Computed values

BLYP gives TaRu [Pmmn] (on the lattice of MoRu) a theoretical E_g of 0.00 eV. hybrid DFT (HSE06) gives orthorhombic Au2Pd3Zr [No. 65] (+2% biaxial strain in the (001) plane, other dimensions held) a theoretical E_g of 0.00 eV. As measured, GeSe2 (amorphous) has an optical gap of 2.25 eV. hybrid DFT (HSE06) predicts that cristobalite-like GeSe2 [No. 122] has a theoretical E_g of 2.26 eV. SOGGA predicts that tetragonal Al4P2AsSb [No. 82] has a theoretical E_g of 1.00 eV. hybrid DFT (HSE06) predicts that orthorhombic MgSrBa [No. 74] (on the lattice of BaCaMg) has a theoretical E_g of 0.00 eV. M06-SX gives monoclinic Sn2ZnMgAs4 [No. 7] a theoretical E_g of 1.17 eV. In the lab, Al3Ga2N5 (alloy, P63mc) shows a band gap of 5.0 eV (film, 10 K, band-edge photoluminescence peak). hybrid DFT (HSE06) gives orthorhombic Al3Ga2N5 [No. 44] a theoretical E_g of 4.40 eV. DFT (r2SCAN) predicts that RuCuAl2 [Cmme] has a theoretical E_g of 0.00 eV. Measurements on Nb3LiO8 (P21/c) at ambient pressure find a band gap of 3.71 eV (powder, diffuse reflectance). DFT (PBEsol) gives monoclinic Nb3LiO8 [No. 8] (at 8 GPa) a theoretical E_g of 2.48 eV. DFT (r2SCAN) gives tetragonal LaMgGe2 [No. 123] (on the lattice of MgLaSn2) a theoretical E_g of 0.00 eV. hybrid DFT (HSE06) predicts that Sc2ZnHfO6 [R3] has a theoretical E_g of 6.07 eV. hybrid DFT (HSE06) gives tetragonal AuCuVNb2 [No. 107] a theoretical E_g of 0.00 eV. HSEsol predicts that orthorhombic Mo5Nb3 [No. 69] has a theoretical E_g of 0.00 eV. DD-RSH-CAM predicts that ilmenite-type ZnGeO3 [No. 148] (on the lattice of ZnTiO3) has a theoretical E_g of 5.46 eV. HSEsol predicts that ZrTa2VSi2 [Cm] has a theoretical E_g of 0.00 eV. DFT (PBEsol) gives triclinic ZnK3F6 [No. 2] (-1.5% biaxial strain in the (001) plane) (remark: doubtful: a missing or small moment may come from starting with too little spin, or none) a theoretical E_g of 0.00 eV.